First-principles data

[GW (G0W0 from r²SCAN)] Zn2P2Se5S in P1: calculated VBM–CBM gap = 2.62 eV
[GGA-PBEsol] tetragonal YPd6Ga in P4/mmm: density of electronic states g(E) within roughly 0.2 eV on either side of the Fermi level = 0.681 states/eV per atom, VRH shear modulus G = 52.02 GPa, modulus of elasticity (Hill average) = 141.1 GPa, single-crystal elastic constant C11 = 200.3 GPa, single-crystal elastic constant C12 = 137.8 GPa, single-crystal elastic constant C13 = 147.9 GPa
[HSE06] scheelite-type calcium wolframate, (001)-plane biaxial strain: +1.5%, cell clamped out of plane: calculated VBM–CBM gap = 5.73 eV
[MACE-MPA-0 (machine-learned potential)] rhombohedral RbBaSrO6Br in R3m (remark: without LO-TO splitting): top zone-centre optical mode = 546 1/cm
[SevenNet-l3i5 (machine-learned potential)] CuPt in R-3m: V/N = 13.9 A^3/atom
[HSE06] monoclinic MgZn2CdS2Se2 in Pm: m_h* (harmonic average over directions) = 0.400 m_0, VRH shear modulus G = 23.52 GPa, modulus of elasticity (Hill average) = 62.45 GPa, Γ-point frequency of the computational cell's topmost phonon branch = 342.6 1/cm, mixing energy relative to MgCd3S2Se2 and MgZn3S2Se2 in the Pm structure = -0.880 meV/atom, ν (Hill average) = 0.328
[r²SCAN] rhombohedral FrBe2BO3F2 in R32, biaxially strained by -1% in the (0001) plane (remark: without LO-TO splitting): top zone-centre optical mode = 1320 1/cm
[PET-MAD-S 1.6 (machine-learned potential)] NaBe4As3 in P4/mmm: V/N = 16.4 A^3/atom
[GGA-PBEsol] hexagonal Ni3SbSn2 in P6/mmm: V/N = 16.9 A^3/atom
[rVV10] trigonal HfV3S3Se5 in P3m1, fixed HfSn3S3Se5 cell: density of electronic states g(E) within roughly 0.4 eV on either side of the Fermi level = 0.835 states/eV per atom, spin polarization P close to the Fermi level = 78.14 %, maximum atom-resolved spin moment = 1.413 μB
[PET-OMat-S (machine-learned potential)] Ba2N2H in C2/c: formation energy from the elements = -0.56 eV atom⁻¹
[r²SCAN] triclinic ZnAl2SeTe3 in P1: lowest optical-branch frequency at the BZ center (negative for an imaginary mode) = 66.09 1/cm, direction-averaged optical dielectric constant = 6.890, zero-frequency electronic refractive index (directional average) = 2.625
[GGA-PBEsol] rhombohedral W4C3 in R3m: V/N = 11.1 A^3/atom
[r²SCAN] rhombohedral molybdic anhydride in R-3c: V/N = 12.7 A^3/atom [measured: MoO3 (Pnma): volume = 12.69 Å³/atom (diffraction)]
[SevenNet-0 (machine-learned potential)] ZrRuCoSi2 in I-4m2 (remark: without LO-TO splitting): top zone-centre optical mode = 463 1/cm
[OFR2] tetragonal KAlS2 in I-4m2: m_h* (harmonic average over directions) = 1.142 m_0
[SevenNet-0 (machine-learned potential)] tetragonal Hf2TiTaN in P4/mmm: single-crystal elastic constant C44 = 43.76 GPa, ν (Hill average) = 0.348, longitudinal sound velocity v_l (polycrystalline) = 4.293 km s⁻¹, shear sound speed (polycrystalline) = 2.072 km s⁻¹, Debye temperature derived from elastic moduli = 268.1 K
[OFR2] hcp Ca in P63/mmc: calculated VBM–CBM gap = 0.00 eV [measured: Ca (Fm-3m): band gap = 0 eV (a metal, no gap)]
[LDA] Co2N in Pnnm, +2.4% biaxial strain in the (001) plane: density of electronic states g(E) within roughly 0.2 eV on either side of the Fermi level = 0.861 states/eV per atom, strain energy per atom = 11.98 meV/atom, average of the two in-plane principal stresses (tension taken as positive) = 9.153 GPa
[HSE06] monoclinic Lu2BiPO8 in C2: calculated VBM–CBM gap = 3.20 eV
[GGA-PBEsol] orthorhombic V2TaNbC4 in Pmm2: K_0 = 321 GPa
[vdW-DF3-opt2] CaRhCu4 in F-43m: V/N = 14.0 A^3/atom
[optB86b-vdW] triclinic Ba4Y3BiO10 in P1: calculated VBM–CBM gap = 3.10 eV
[PET-OMAD-S (machine-learned potential)] Cd4TeSe3 in P-43m: VRH shear modulus G = 14.20 GPa, modulus of elasticity (Hill average) = 38.73 GPa, Γ-point frequency of the computational cell's topmost phonon branch = 176.5 1/cm, mixing energy relative to CdTe and CdSe in the F-43m structure = 10.82 meV/atom, ν (Hill average) = 0.364, longitudinal sound velocity v_l (polycrystalline) = 3.412 km s⁻¹
[MACE-MPA-0 (machine-learned potential)] tetragonal Mg2Hg2ZnS5 in I-4m2: VRH shear modulus G = 19.52 GPa, modulus of elasticity (Hill average) = 52.36 GPa, single-crystal elastic constant C11 = 88.85 GPa, single-crystal elastic constant C12 = 26.94 GPa, single-crystal elastic constant C13 = 48.04 GPa, single-crystal elastic constant C33 = 71.37 GPa
[optB88-vdW] Ta3Mo2 in R-3m: V/N = 17.1 A^3/atom
[r²SCAN+D3(BJ)] monoclinic Nb3SeTe8 in C2/m: V/N = 27.8 A^3/atom
[MACE-MPA-0 (machine-learned potential)] orthorhombic GePtO4 in Cmmm: formation energy from the elements = -1.14 eV atom⁻¹
[r²SCAN] rhombohedral W3PN2 in R32 (remark: doubtful: the cell and its end members may not have kept one structure): mixing energy relative to WN and WP in the P-6m2 structure = 249.2 meV/atom
[GGA-PBEsol] B2 ZrRu in Pm-3m: V/N = 16.9 A^3/atom [measured: volume = 17.16 Å³/atom (diffraction)]
[r²SCAN] orthorhombic WAlO4 in Cmmm, biaxially strained by -1% in the (001) plane: calculated VBM–CBM gap = 0.00 eV
[rev-vdW-DF2] hexagonal Ti3C2V in P6_3/mmc: density of electronic states g(E) within roughly 0.4 eV on either side of the Fermi level = 0.753 states/eV per atom